Computed values

With derived from HSE06 and from r²SCAN's bands fitted to HSE06's (with spin-orbit coupling), we obtain for Br9 Cs3 Sb2 in P-3m1 (temperature: 300, bands: hse06, carriers: holes, doping: 19) a calculated SOC-corrected band gap of 2.24 eV. Measurements on it find an optical gap of 2.3 eV (powder).